Formula; Space group; Case; Theory; Remark; Result; observed
GaGeNi₃Si₄ (101̄1); No. 156; NSP calculation; DFT (r2SCAN); -; γ_surf 1.11 J m⁻²; -
LaPd3S4; Pm-3n; (211) surface, slab: large; RPBE; relaxed again to a volume 11% larger than its try's; DFT (RPBE) adsorption energy for O* 0.82 eV; -
Cu₃In₃Ni₂Pd₄; No. 139; -; DFT (r2SCAN); -; "shear modulus of elasticity 51 GPa; Young's modulus E 138 GPa"; -
Tl2Ag5In5(SO4)12; P2/m; (001) surface; DFT (r2SCAN); -; γ_surf 0.31 J m⁻²; -
cubic F₆Mo; No. 229; -; optB86b-vdW; -; cell volume per atom 18.7 Å3/atom; F6Mo (Pnma): volume 14.84 Å³/atom (diffraction)
InPt₆; No. 176; -; DFT (r2SCAN); -; calculated VBM–CBM gap 0.00 eV; -
Bi2Ni9Se2S6; Pmmm; -; DFT (r2SCAN); -; bulk modulus 119 GPa; -
MgNiO₆Pr₂; No. 14; V(O)× defect, O-rich chemical potentials; DFT (r2SCAN); -; formation energy E_f 3.24 eV; -
In8SbAs7; F-43m; -; HSE06+D3; -; E_form -0.25 eV atom⁻¹; -
Cs₇SbTe₂; No. 10; -; r²SCAN+rVV10; -; bulk modulus 12 GPa; -
La₇O₁₂Sb; No. 148; -; hybrid DFT (HSE06); -; calculated E_g^dir 3.73 eV; -
Mg6Ta10C15; Im-3m; (100) surface; DFT (r2SCAN); -; γ_surf 1.38 J m⁻²; -